Calculated properties

At the PBEsol level, B2 RuAl (space group Pm-3m) (-1.5% uniaxial strain along [111]) shows a room-temperature resistivity of 6.5 micro-ohm cm. When unstrained RuAl (Pm-3m) is measured, the resistivity is 14.3 μΩ cm (polycrystal, 300 K, van der Pauw). According to HSE12s, intermetallic Pd2AuIn (space group P4/mmm) has a calculated bandgap energy of 0.00 eV. According to PET-MAD-S 1.6+D3(BJ) (machine-learned potential), Be3CdS3Se (space group R3m) has a formation energy of -0.98 eV/atom. At the r2SCAN level, InGa3As2P2 (space group Amm2) shows a maximum zone-centre vibrational frequency of the computational cell of 345.9 1/cm. At the HSE06+D3(BJ) level, ZrTaSnS6 (space group P3m1) (at 1 GPa) shows a density of states within about 0.2 eV of the Fermi energy of 0.222 states/eV per atom. According to AM05, Cd3STe2 (space group Imm2) (remark: without LO-TO splitting) has a highest-frequency Γ mode without LO–TO splitting of 277 1/cm. According to PBEsol, lutetium nickel phosphide (LuNi2P2) (space group P-3m1) has a ρλ product along [001] of 11.43 10⁻¹⁶ Ω m². According to r2SCAN, calcium lanthanum niobium oxide (Ca2LaNbO6) (space group R3) (at 8 GPa) has a lattice parameter a of 5.699 angstrom, a c-axis lattice parameter of 14.44 angstrom, a density ρ of 5.002 g/cc, a ⟨dNN⟩ of 2.072 angstrom, a distance from oxygen to the closest atom in its first coordination shell of 1.941 angstrom and a d_max from O to its first coordination shell of 2.350 angstrom. At the PBEsol level, hafnium aluminum boride (Hf3Al4B2) (space group R32) shows a density of states within about 0.4 eV of the Fermi energy of 0.162 states/eV per atom, a modulus of rigidity (Hill average) of 76.72 GPa, a Hill Young's modulus EH of 193.9 GPa, a maximum zone-centre vibrational frequency of the computational cell of 613.6 1/cm, a VRH Poisson's ratio of 0.264 and a polycrystalline longitudinal sound velocity of 5.399 km/s. According to r²SCAN+SOC, LiCaRuGa3 (space group R3m) has an average volume per atom of 17.5 A^3/atom. According to SevenNet-l3i5 (machine-learned potential), Al2BGaSb4 (space group Pm) has a modulus of rigidity (Hill average) of 21.54 GPa, a Hill Young's modulus EH of 56.82 GPa, a maximum zone-centre vibrational frequency of the computational cell of 420.7 1/cm, an enthalpy of mixing ΔH_mix from the Pmm2 end members GaAl3Sb4 and GaB3Sb4 of 54.13 meV per atom, a VRH Poisson's ratio of 0.319 and an empirically predicted hardness HV of 3.252 GPa. According to PBEsol, intermetallic AgHg2Ga (space group R3m) has a C13 of 60.28 GPa, a C33 of 107.0 GPa, a C44 of 16.36 GPa, a VRH Poisson's ratio of 0.413, a polycrystalline longitudinal sound velocity of 2.633 km/s and a polycrystalline shear wave velocity of 1.016 km/s. According to r²SCAN+D3(BJ), Hf3S5Se (space group R3) (remark: without LO-TO splitting) has a highest-frequency Γ mode without LO–TO splitting of 327 1/cm. According to HISS, lead tin telluride (PbSnTe2) (space group R3m) (-1.2% uniaxial strain along [1-100]) (remark: without LO-TO splitting) has a highest-frequency Γ mode without LO–TO splitting of 147 1/cm. As measured, unstrained Pb0.5Sn0.5Te (alloy, cubic rocksalt, Fm-3m) has a highest zone-centre phonon of 29.04 cm⁻¹ (5 K, inelastic neutron scattering). At the r2SCAN level, intermetallic Cu3Sn (space group Immm) shows a lattice parameter a of 3.854 angstrom, a lattice parameter b of 3.860 angstrom, a c-axis lattice parameter of 7.532 angstrom, a density ρ of 9.169 g/cc, a ⟨dNN⟩ of 2.694 angstrom and an average distance d_avg from Sn to the 12 nearest atoms of 2.706 angstrom. Measurements on Cu3Sn (phase not stated) find a density of 8.9 g/cm³ (298 K). At the HSE06 level, Co2Al3 (space group P-3m1) shows a calculated bandgap energy of 0.00 eV. At the PET-OMAD-S (machine-learned potential) level, lithium yttrium sulfide (LiYS2) (space group R-3m) shows an average volume per atom of 19.6 A^3/atom. According to PBEsol, AlCaGaS2Se2 (space group P21) (+0.8% biaxial strain in the (010) plane) has an average volume per atom of 24.3 A^3/atom. At the optPBE-vdW level, potassium aurate(III) (space group Cmcm) (-1.5% biaxial strain in the (001) plane) shows an E(ε) − E(0) of 2.333 meV per atom and an average in-plane stress (tensile positive) of -1.075 GPa. According to MACE-MPA-0 (machine-learned potential), intermetallic Ag3TiAl4 (space group P4/mmm) (remark: without LO-TO splitting) has a highest-frequency Γ mode without LO–TO splitting of 250 1/cm. According to r2SCAN, intermetallic TaAg3 (space group P-6m2) has a room-temperature resistivity of 14.8 micro-ohm cm. According to r2SCAN, CN2OZr4 (space group P2/m) has an avg. NN distance at the Zr site (6 neighbors) of 2.312 angstrom. At the r2SCAN level, Cd5SSe5Zn (space group R3) (remark: without LO-TO splitting) shows a highest-frequency Γ mode without LO–TO splitting of 269 1/cm. At the mBJ level, wurtzite ZnSe (space group P63mc) shows a calculated bandgap energy of 2.82 eV. As measured, ZnSe (P63mc) has a band gap of 2.8 eV (wurtzite).